{"formula": "Pt2RhAl", "sg": "P4/mmm", "xc": "r2SCAN meta-GGA", "atomic volume [Å³/atom]": 14.3}
{"formula": "orthorhombic AuRb3I2", "sg": "#71", "xc": "DFT-LDA", "lowest zone-centre optic mode frequency (negative when imaginary) [1/cm]": 28.65}
{"formula": "GeInSbSe", "sg": "P3m1", "case": "on the lattice of GeGaSbSe", "xc": "BEEF-vdW", "lowest zone-centre optic mode frequency (negative when imaginary) [1/cm]": 40.76}
{"formula": "CuAu-type InCuSe2", "experiment": "InCuSe2 (I-42d): volume 24.26 Å³/atom (diffraction)", "xc": "rSCAN", "atomic volume [Å³/atom]": 24.6}
{"formula": "tetragonal Co3Ni2Cu", "sg": "#123", "case": "on the lattice of PtNi2Co3", "xc": "OFR2", "DOS within ~0.2 eV of EF [states/eV per atom]": 0.964, "spin polarization around the Fermi energy [%]": -68.38, "highest spin magnetic moment among all atomic sites [μ_B]": 1.851}
{"formula": "orthorhombic Ni2W", "sg": "#71", "xc": "DFT (PBEsol)", "remark": "without LO-TO splitting", "highest optical phonon frequency at Γ [1/cm]": 269}
{"formula": "CuSnSb", "sg": "P3m1", "xc": "HSEsol", "bulk modulus [GPa]": 30}
{"formula": "monoclinic ordered Rb0.2K0.8F", "sg": "#12", "xc": "GW (G0W0@PBE)", "calculated E_gap [eV]": 9.52}
{"formula": "tetragonal AlAuS2", "sg": "#122", "xc": "r2SCAN meta-GGA", "effective mass of electrons [m0]": 0.19}
{"formula": "HfZrZnN", "sg": "C2/m", "xc": "HSE12s", "atomic volume [Å³/atom]": 15.9}
{"formula": "Sc2Co3PtAg2", "sg": "Fmmm", "xc": "r2SCAN meta-GGA", "DOS within ~0.4 eV of EF [states/eV per atom]": 0.518, "spin polarization around the Fermi energy [%]": -52.06, "ω_max(Γ) of the simulation cell [1/cm]": 272.4, "highest spin magnetic moment among all atomic sites [μ_B]": 1.526}
{"formula": "GaAl2BN4", "sg": "I-4", "xc": "SOGGA", "enthalpy of formation [eV per atom]": -1.06}
{"formula": "monoclinic ordered Cs0.2K0.8H", "sg": "#12", "case": "-1% biaxial strain in the (001) plane", "xc": "DFT-LDA", "calculated E_gap [eV]": 2.51}
{"formula": "Cr2P2O7", "sg": "C2/m", "xc": "MACE-MPA-0 (machine-learned potential)", "remark": "not the ground state", "lowest zone-centre optic mode frequency (negative when imaginary) [1/cm]": 37.16}
{"formula": "Ba2Zn2AsSbF2", "sg": "P4mm", "case": "-1% uniaxial strain along [100]", "xc": "DFT-LDA", "strain energy Es [meV per atom]": 0.410, "uniaxial stress (tension positive) [GPa]": -0.750}
{"formula": "MgPtAgIn", "sg": "F-43m", "case": "on the lattice of MgPtCuIn", "xc": "PET-OMAD-S (machine-learned potential)", "lowest zone-centre optic mode frequency (negative when imaginary) [1/cm]": 103.8}
{"formula": "trigonal WVSe2Te2", "sg": "#156", "xc": "optB86b-vdW", "DOS within ~0.2 eV of EF [states/eV per atom]": 0.221, "spin polarization around the Fermi energy [%]": -51.12, "highest spin magnetic moment among all atomic sites [μ_B]": 0.839}
{"formula": "B5N2P2As", "sg": "I-4m2", "xc": "r2SCAN meta-GGA", "directional harmonic mean hole mass ⟨1/mh*⟩⁻¹ [m0]": 0.279}
{"formula": "CdZn3Se2Te2", "sg": "R3m", "case": "+2.25% uniaxial strain along [11-20], other dimensions held", "xc": "DFT (PBEsol)", "remark": "without LO-TO splitting", "highest optical phonon frequency at Γ [1/cm]": 217}
{"formula": "cubic Sn3CeO8", "sg": "#221", "xc": "DFT (PBEsol)", "enthalpy of formation [eV per atom]": -1.91}
{"formula": "orthorhombic Ga5BSb6", "sg": "#25", "xc": "DFT (PBEsol)", "enthalpy of formation [eV per atom]": 0.02}
{"formula": "Cu4SnGeS6", "sg": "Cm", "case": "+1% biaxial strain in the (100) plane", "xc": "DFT (PBEsol)", "lowest zone-centre optic mode frequency (negative when imaginary) [1/cm]": 60.72}
{"formula": "hexagonal In2As", "sg": "#194", "xc": "DFT (PBEsol)", "remark": "doubtful", "DOS within ~0.2 eV of EF [states/eV per atom]": 0.340}
{"formula": "CsErS2", "sg": "R-3m", "case": "+2.4% biaxial strain in the (0001) plane, other dimensions held", "xc": "r2SCAN meta-GGA", "highest spin magnetic moment among all atomic sites [μ_B]": 2.786}
{"formula": "trigonal ZnS", "sg": "#156", "case": "-1% biaxial strain in the (11-20) plane", "experiment": "unstrained ZnS (F-43m): highest zone-centre phonon 278 cm⁻¹ (at 16 K, by Raman scattering)", "xc": "DFT (PBEsol)", "remark": "without LO-TO splitting", "highest optical phonon frequency at Γ [1/cm]": 344}
{"formula": "KLuO2", "sg": "P63/mmc", "xc": "optPBE-vdW", "second-order elastic constant C13 [GPa]": 36.99, "second-order elastic constant C33 [GPa]": 166.0, "second-order elastic constant C44 [GPa]": 34.59, "ν (Hill average)": 0.252, "longitudinal sound speed in the polycrystalline material [km s⁻¹]": 5.010, "transverse sound velocity vt of the polycrystalline aggregate [km s⁻¹]": 2.886}
{"formula": "orthorhombic ZnCdMgSe3", "sg": "#44", "xc": "DFT (PBEsol)", "remark": "without LO-TO splitting", "highest optical phonon frequency at Γ [1/cm]": 306}
{"formula": "NbWTi2C4", "sg": "R3m", "xc": "r2SCAN meta-GGA", "enthalpy of formation [eV per atom]": -0.69}
{"formula": "rhombohedral MgGeN2", "sg": "#166", "xc": "DFT (PBEsol)", "G_Hill [GPa]": 152.4, "aggregate Young's modulus Y (VRH) [GPa]": 363.8, "second-order elastic constant C11 [GPa]": 454.4, "second-order elastic constant C12 [GPa]": 114.2, "second-order elastic constant C13 [GPa]": 54.00, "second-order elastic constant C33 [GPa]": 432.4}
{"formula": "orthorhombic ordered Sn0.25Si0.75", "sg": "#59", "case": "-1.5% biaxial strain in the (010) plane", "xc": "DFT-LDA", "lowest zone-centre optic mode frequency (negative when imaginary) [1/cm]": 68.73}
{"formula": "tetragonal CuAuPt2", "sg": "#123", "xc": "EAM (force field)", "atomic volume [Å³/atom]": 14.4}
{"formula": "monoclinic ordered Sb2Te2Se0.5S0.5", "sg": "#10", "xc": "TASK", "directional harmonic mean hole mass ⟨1/mh*⟩⁻¹ [m0]": 0.117}